monoclinic In$_4$AlGa$_3$N$_8$ [Pm, monoclinic] | r2SCAN+rVV10 (remark: doubtful: it includes the strain energy of another functional's geometry) | enthalpy of mixing ΔH$_{mix}$ from the Pm end members InGaN$_2$ and InAlN$_2$ -3.607 meV per atom
orthorhombic IrSn$_4$ [Ccce, orthorhombic], (001) surface plane, 9.5 Å thick | r2SCAN+SOC | calculated bandgap 0.00 eV [expt.: bulk IrSn4 (I41/acd): band gap 0 eV (a metal, no gap)]
cubic Ga$_4$As$_3$P [P-43m, cubic], substitutional Si impurity at the P site, 1-in-4 replacement | DFT-PBE | length of lattice vector a 5.693 Å | average distance from the dopant site to its 4 nearest neighbors 2.412 Å | ΔV/V (per-atom volumes) 0.426 %
rock-salt lead sulfide, (110) surface plane, 4.2 Å thick | WC | electron affinity χ 2.99 eV [expt.: PbS (Fm-3m): electron affinity 4.6 eV (300 K)]
TaMoN2 [P3m1], neutral N vacancy (site 3 of 4), 32-atom cell | DFT-PBEsol | average outward displacement of the defect's nearest neighbors 0.003 Å | maximum host-atom displacement Δr$_{max}$ 0.073 Å
(11-20) Cu2AsBr surface [P3m1], t_film = 8.9 Å | PET-OMAD-S (machine-learned potential) | surface energy γ 0.02 J/m2
rhombohedral TiSn$_3$S$_8$ [R-3m, rhombohedral] | PET-OMat-S (machine-learned potential) | K$_0$ 38 GPa
cubic Mo$_6$InAs [Pm-3, cubic], neutral As vacancy, 32-atom supercell, elemental reference states | PET-MAD-S 1.6 (machine-learned potential) | E$_f$ 3.46 eV
tetragonal zirconia (ZrO$_2$) [P4$_2$/nmc, tetragonal], (100) surface plane, 9.1 Å thick | DFT-PBE | surface energy γ 1.32 J/m2 [expt.: ZrO2 (tetragonal, P42/nmc): mean surface energy 0.9 J/m² (nanostructure, surface enthalpy, nanocrystalline samples, area from XRD crystallite size, oxide melt solution calorimetry)]
hexagonal SiGe [P-6m2, hexagonal], substitutional In impurity at the Si site (next to 4 Ge), 25% In doping | hybrid DFT (HSE06) (remark: doubtful) | cell spin magnetic moment 0.000 μ_B | largest local spin magnetic moment μ$_{spin}$ 0.000 μ_B
monoclinic LiSbSe$_2$ [P2$_1$/m, monoclinic], (010) surface plane, 14.4 Å thick | HSE06@PBE | calculated lowest direct band-gap energy E$_{dir}$ 0.662 eV
CdZn3O4 [P3m1] | DFT-PBEsol | length of lattice vector a 3.293 Å | lattice parameter c 10.89 Å
monoclinic Y$_2$TaNbO$_8$ [C2, monoclinic], neutral Y vacancy (site 2 of 2), 24-atom supercell | DFT (r2SCAN) | average outward displacement of the defect's nearest neighbors 0.168 Å | maximum host-atom displacement Δr$_{max}$ 0.311 Å
rhombohedral Hf$_4$TiN$_5$ [R-3m, rhombohedral] | DFT-PBE | N(E) within ~0.4 eV of E$_F$ 0.339 states/eV per atom
Ni$_3$Fe, film, in (111) orientation,, around 8 angstroms thick, outermost nickel swapped out for cobalt | DFT-PBEsol (remark: doubtful) | electron spin polarization in an energy window around E$_F$ -74.27 %
Ti [P6/mmm], (11-20) surface, 4.5 Å film | DFT-PBEsol (remark: doubtful) | nearest-neighbor distance averaged over all atoms 2.637 Å | smallest interatomic separation 2.614 Å
Sb2AsPF [C2/m] | DFT-PBEsol | calculated bandgap 0.00 eV
wurtzite aluminum arsenide, (11-20) surface plane, 16.0 Å thick | DFT-PBEsol | nearest-neighbor distance averaged over all atoms 2.443 Å | slab thickness between the outermost nuclei 14.46 Å | smallest interatomic separation 2.406 Å
VPBr [P3m1], sheet, 2 layers | PBE+D3(BJ) (remark: doubtful) | E$_{vac}$ − E$_F$ 5.06 eV
ScZrCu2 [P4/mmm], (110) surface, 9.0 Å film | DFT-PBEsol | E$_{vac}$ − E$_F$ 3.68 eV
KNaGa3 [I4/mmm] | DFT (LDA) | density ρ 3.776 g/cm3 | nearest-neighbor distance averaged over all atoms 2.762 Å | length of lattice vector a 5.865 Å | lattice parameter c 13.87 Å | ⟨d$_{NN}$⟩ for K 3.092 Å | ⟨d$_{NN}$⟩ for Na 3.261 Å
tetragonal HfTi$_6$N$_7$ [I4/mmm, tetragonal], substitutional S impurity at the N site (site 3 of 4), 14.3% S doping | DFT (r2SCAN) | N(E) within ~0.4 eV of E$_F$ 0.369 states/eV per atom
rhombohedral Li$_4$Ag$_2$PbBi [R3m, rhombohedral], (11-20) surface plane, 9.4 Å thick | PBE+D3(BJ) (remark: doubtful) | N(E) within ~0.2 eV of E$_F$ 0.255 states/eV per atom
hexagonal VMoN$_2$ [P6$_3$/mmc, hexagonal], (10-10) surface plane, 9.7 Å thick | DFT (LDA) | calculated bandgap 0.00 eV